First-principles data

LDA gives Bi2Te3-type In₂Te₃ (remark: doubtful: it includes the strain energy of another functional's geometry) an energy relative to the F-43m structure of -38.21 meV/atom.
PBEsol gives Li₂HgSiSe₄ [Ama2] a mean electron mass of 0.13 electron masses.
HSEsol gives Sr2In6Pb [P-3m1] a computed band gap of 0.0 eV.
HSE06+D3 gives C₆N₁₂O₁₆ [P2₁/c] (at 1 gigapascals) a computed smallest direct gap of 4.132 eV.
WC gives CaGe₄O₉ [C2] (remark: doubtful: the differences between the cells may be largely numerical noise or rounding) a mean electron mass of 0.35 electron masses.
r²SCAN gives AuInSe₂ [R3̄m] an energy of formation of -0.3 eV per atom.
MACE-MPA-0 (machine-learned potential) gives TiWAl₁₀ [P312] a volume of 15 Å³ per atom.
HSE06 predicts that Nb₃B₄ [Immm] has a density of states within about 0.2 eV of the Fermi level of 0.253 states/eV per atom.
LDA predicts that 3R-NbS₂ (+1% [112̄0] uniaxial strain) has a mean Fermi velocity of 2.531 10⁵ m/s, an energy relative to the unstrained cell of 0.945 meV/atom and a uniaxial stress, positive in tension of 1.612 GPa.
r²SCAN gives Cr₂P₂O₇ [P2₁/c] (constrained to the Co₂P₂O₇ lattice) (remark: doubtful) a mean electron mass of 2.58 electron masses.
rev-vdW-DF2 predicts that Zr₂Te [Cmcm] ((010) in-plane biaxial strain of -1.5%) has a density of states within about 0.2 eV of the Fermi level of 0.704 states/eV per atom.
LDA gives W2FeB2 [P4/mbm] (+0.5% uniaxial strain along [001]) a density of states within about 0.2 eV of the Fermi level of 0.578 states/eV per atom, a spin polarisation near the Fermi level of -48.71 %, a largest spin moment on one atom of 1.267 μB, an energy relative to the unstrained cell of 0.374 meV/atom and a uniaxial stress, positive in tension of 1.454 GPa.
HSE06 predicts that TiFe₂Cd [P4/mmm] (remark: doubtful) has a largest spin moment on one atom of 2.857 μB.
PBEsol+SOC gives HgAt [Fm-3m] a volume of 34 Å³ per atom.
rev-vdW-DF2+SOC predicts that Pt₂Ni₃ [I4/mmm] (constrained to the Pt₂Ag₃ lattice) has a density of states within about 0.2 eV of the Fermi level of 1.786 states/eV per atom, a largest spin moment on one atom of 0.776 μB and a largest orbital moment on one atom, in size of 0.102 μB.
AM05 gives LaCsSeTe [R3m] an elastic Debye temperature of 178.2 K.
rVV10 predicts that Sn₆H₁₆O₄P₂ [P1̄] has a density of 3.377 g/cm³, a mean distance to the nearest neighbour of 1.580 Å, a lattice constant a of 5.191 Å, a lattice constant b of 7.458 Å, a lattice constant c of 11.52 Å and a mean distance from the Sn site to its 2 nearest neighbours of 1.732 Å.
r²SCAN gives Sc3TiSn2N2 [P3m1] (+1.6% biaxial strain in the (0001) plane) a lattice constant a of 3.298 Å, a lattice constant c of 14.11 Å, a density of 5.597 g/cm³, a mean distance to the nearest neighbour of 2.417 Å, a shortest distance from N to its first shell of neighbours of 2.176 Å and a longest distance from N to its first shell of neighbours of 2.244 Å.
PBEsol gives AlB2-type WB₂ a volume of 9 Å³ per atom. When it is measured, the volume is 8.03 Å³/atom (diffraction).
HSE06 predicts that Y₂Cr₂C₃ [C2/m] has a density of states within about 0.2 eV of the Fermi level of 0.431 states/eV per atom.
r2SCAN+rVV10 predicts that C₆Cl₄O₂ [P2₁/c] ((001) in-plane biaxial strain of +1.5%) has a hole mass (harmonic mean over directions) of 2.643 m_e.
mBEEF gives MnNi₅ [P6̄2m] a computed band gap of 0.0 eV.
PET-OMat-S (machine-learned potential) predicts that Co₂V₂O₇ [C2/c] has a lowest optical phonon at the zone centre (negative if imaginary) of 78.67 cm⁻¹.
r²SCAN gives half-Heusler TiPtGe [F-43m] (+3.6% shear strain between [001] and [110]) a hole mass (harmonic mean over directions) of 0.606 m_e, an energy relative to the unstrained cell of 6.279 meV/atom and a shear stress of 3.182 GPa.